Calculated properties

Task: estimate the PET-MAD-S 1.6 (machine-learned potential) result for cubic Cu3AsS4 (space group P-43m, cubic).
Answer: volume per atom 22.5 Å³ per atom
In the lab, Cu3AsS4 (Pmn21) shows a volume of 18.37 Å³/atom (diffraction).

Q: What does vdW-DF2 give for trigonal HfWC (space group P3m1, trigonal)?
A: The volume per atom is 14.9 Å³ per atom.

Task: estimate the MACE-MPA-0 (machine-learned potential) result for PbGe2Se3 (space group P-3m1).
Answer: volume per atom 25.0 Å³ per atom

Q: What does r2SCAN meta-GGA give for monoclinic ordered Sn0.5Ge0.5C (space group Cm, monoclinic) (ε_biax = +1% in the (001) plane)?
A: The volume per atom is 14.1 Å³ per atom.

Task: estimate the PET-OMat-S (machine-learned potential) result for Li2GeMoO6 (space group R-3).
Answer: volume per atom 9.8 Å³ per atom

Task: estimate the DFT (PBE) result for orthorhombic ordered NbW0.5Mo0.5O4 (space group Pmmm, orthorhombic).
Answer: volume per atom 11.6 Å³ per atom

Task: estimate the PET-OMAD-S (machine-learned potential) result for orthorhombic W3Hf5Si6Ge2 (space group Pmm2, orthorhombic) (ε_[010] = -2.4%, uniaxial).
Answer: volume per atom 16.5 Å³ per atom

Q: What does DFT (PBE) give for SrPbTi2O6 (space group I4mm)?
A: The volume per atom is 12.9 Å³ per atom.

Q: What does MACE-MPA-0 (machine-learned potential) give for orthorhombic Zr (zirconium) (space group Ibam, orthorhombic)?
A: The volume per atom is 23.5 Å³ per atom.
Experiment gives Zr (Im-3m) a volume of 23.72 Å³/atom (diffraction).

Q: What does r2SCAN meta-GGA give for orthorhombic ordered GaP0.75As0.25 (space group Amm2, orthorhombic) (under 6 GPa)?
A: The volume per atom is 19.6 Å³ per atom.

Task: estimate the PET-OMAD-S+D3(BJ) (machine-learned potential) result for monoclinic Sr6Ru2ZnO12 (space group C2/m, monoclinic) (ε_biax = -2.4% in the (001) plane).
Answer: volume per atom 12.8 Å³ per atom

Task: estimate the GFN1-xTB (tight binding) result for NbWS2Se2 (space group P3m1) (+1% biaxial strain in the (0001) plane).
Answer: volume per atom 17.9 Å³ per atom